DFT results

monoclinic ordered SnS0.5Se0.5 (space group #11) by rev-vdW-DF2 -> theoretical lowest direct band-gap energy E_dir 0.831 eV
orthorhombic antimony(III) selenide (space group #62) by LDA -> theoretical lowest direct band-gap energy E_dir 0.751 eV [observed: smallest direct gap = 1.17 eV (orthorhombic, 298 K)]
tetragonal AsKMg (space group #129), (100) face, 9.2 Å thick film by HSE06@PBE -> theoretical lowest direct band-gap energy E_dir 1.536 eV
rhombohedral cadmium(II) chloride (space group #166), two-dimensional crystal, 2L by r2SCAN+D3(BJ) -> theoretical lowest direct band-gap energy E_dir 4.386 eV [observed: bulk CdCl2 (R-3m): band gap = 6.4 eV (single crystal, near-normal-incidence reflectance)]
trigonal Ge2S5Sb2 (space group #164), two-dimensional crystal, 1 monolayer by HSE06@PBE -> theoretical lowest direct band-gap energy E_dir 0.969 eV
rhombohedral ordered Mg0.5Zn0.5O (space group #166), (10-10) face, 3.5 Å thick film by PBEsol -> theoretical lowest direct band-gap energy E_dir 1.507 eV [observed: Mg0.5Zn0.5O (alloy, P63mc): band gap = 4.5 eV (film)]
rhombohedral ordered Ga0.75Al0.25P0.25As0.75 (space group #160), (11-20) face, 7.9 Å thick film by LDA -> theoretical lowest direct band-gap energy E_dir 1.480 eV
cotunnite-type calcium hydride, (100) face, 14.8 Å thick film by HSE06@PBE -> theoretical lowest direct band-gap energy E_dir 4.455 eV
scheelite-type silver perrhenate, (001) face, 5.7 Å thick film by HSE06@PBE -> theoretical lowest direct band-gap energy E_dir 3.885 eV
Sc2InGaO6 (space group P-3m1) by WC -> theoretical lowest direct band-gap energy E_dir 2.107 eV
zinc blende gallium(III) nitride (space group #216), (110) face, 9.5 Å thick film by PBE0@PBE -> theoretical lowest direct band-gap energy E_dir 3.642 eV [observed: bulk GaN (zinc blende, F-43m): band gap = 3.28 eV (direct)]
indium(III) phosphide, (110) face, 8.4 Å thick film by HSE06@PBE -> theoretical lowest direct band-gap energy E_dir 1.826 eV [observed: bulk InP (cubic (-43m), F-43m): band gap = 1.35 eV]
In2Te5 (space group Cmc21), sheet, 1 layer by PBE0@PBE -> theoretical lowest direct band-gap energy E_dir 2.604 eV
rhombohedral ordered Cd0.5Zn0.5Se0.5Te0.5 (space group #160), (11-20) face, 6.5 Å thick film by HSE06@PBE -> theoretical lowest direct band-gap energy E_dir 2.310 eV
tetragonal Bi2OS2 (space group #129), two-dimensional crystal, 2L by PBE+D3(BJ) (remark: doubtful: the k-points may have missed a band edge, or a crossing of bands) -> theoretical lowest direct band-gap energy E_dir 0.721 eV [observed: Bi2OS2 (P4/nmm): optical gap = 0.99 eV (from a Tauc plot that assumes a direct transition, at an unstated temperature, by diffuse reflectance, on a powder)]
wurtzite cadmium telluride, (10-10) face, 7.9 Å thick film by HSE06@PBE -> theoretical lowest direct band-gap energy E_dir 2.148 eV [observed: CdTe (P63mc): band gap = 1.47 eV (film, UV-Vis absorption)]
trigonal ordered In0.5Ga0.5As0.5Sb0.5 (space group #156), (11-20) face, 6.6 Å thick film by PBE+D3 -> theoretical lowest direct band-gap energy E_dir 0.884 eV
trigonal ordered CdS0.5Se0.5 (space group #156), (11-20) face, 8.4 Å thick film by HSE06@PBE -> theoretical lowest direct band-gap energy E_dir 2.575 eV
cuprite dicopper oxide, (111) face, 9.8 Å thick film by LDA -> theoretical lowest direct band-gap energy E_dir 0.543 eV [observed: bulk Cu2O (Pn-3m): band gap = 2.1 eV (direct)]
trigonal As6Ga5In (space group #157), (10-10) face, 6.1 Å thick film by HSE06@PBE -> theoretical lowest direct band-gap energy E_dir 2.038 eV
rhombohedral Bi2SeTe2 (space group #166), two-dimensional crystal, 3L by HSE06@PBE -> theoretical lowest direct band-gap energy E_dir 0.609 eV [observed: bulk Bi2SeTe2 (kawazulite, rhombohedral tetradymite-type, R-3m): band gap = 0.3 eV (single crystal, 295 K, infrared reflectance with Kramers-Kronig analysis)]
orthorhombic Al3AsP2 (space group #44), (100) face, 7.8 Å thick film by HSE06@PBE -> theoretical lowest direct band-gap energy E_dir 2.397 eV
rhombohedral ordered Ga0.75Al0.25P0.75As0.25 (space group #160), (11-20) face, 7.8 Å thick film by PBEsol -> theoretical lowest direct band-gap energy E_dir 1.532 eV
trigonal Cd2MgO3 (space group #156), (11-20) face, 3.5 Å thick film by PBE -> theoretical lowest direct band-gap energy E_dir 1.801 eV